{"compound": "Pb2ScOsO6", "space_group": "R3", "method": "DFT-HSE06", "calculated direct gap E_g^dir [eV]": 2.46, "ρ_calc [g/cm³]": 6.55, "energy above the lowest-energy combination of other phases [meV atom⁻¹]": -12}
{"compound": "Ni2InBi3", "space_group": "Cmcm", "method": "r2SCAN+rVV10", "ρ_calc [g/cm³]": 10.38, "energy of cohesion [eV per atom]": 3.44, "DOS at the Fermi level [per eV per atom]": 0.40}
{"compound": "SrY2O4", "space_group": "Cmcm", "system": "no spin", "method": "DFT-r2SCAN", "average volume per atom [Å³/atom]": 15, "measured": "SrY2O4 (Pnma): volume 14.58 Å³/atom (diffraction)"}
{"compound": "orthorhombic CuGeO3", "method": "r2SCAN+U+rVV10", "incompressibility [GPa]": 66, "measured": "bulk modulus 40 GPa (energy-dispersive synchrotron X-ray diffraction)"}
{"compound": "Co2RhSi", "space_group": "Cmcm", "method": "DFT-r2SCAN", "largest site-resolved magnetic moment [μ_B]": 1.69, "saturation magnetisation μ_0M_s [T]": 0.00, "modulus of the electron spin polarization P(E_F) [%]": 0.00, "E(lowest non-FM order) − E(FM) [meV per magnetic atom]": -17}
{"compound": "Mn2Au3Si", "space_group": "P4/nmm", "method": "DFT-r2SCAN", "average volume per atom [Å³/atom]": 16}
{"compound": "RaTl2GePo4", "space_group": "P-421c", "method": "DFT-r2SCAN", "incompressibility [GPa]": 21}
{"compound": "Sr3MnO4", "space_group": "Pmmm", "method": "DFT-r2SCAN", "formation enthalpy [eV per atom]": -2.7}
{"compound": "B31 MnP", "method": "r2SCAN+rVV10", "formation enthalpy [eV per atom]": -0.6, "measured": "formation enthalpy -23 kcal/mol (298 K)"}
{"compound": "WFe4B2P", "space_group": "I4/mcm", "system": "(102) surface", "method": "DFT-r2SCAN", "γ_surf [J/m²]": 2.1}
{"compound": "Mn2WO7", "space_group": "P-1", "method": "r2SCAN+U+rVV10", "calculated direct gap E_g^dir [eV]": 1.11}
{"compound": "Sc4FeSe", "space_group": "Pnma", "method": "DFT-r2SCAN", "average volume per atom [Å³/atom]": 20}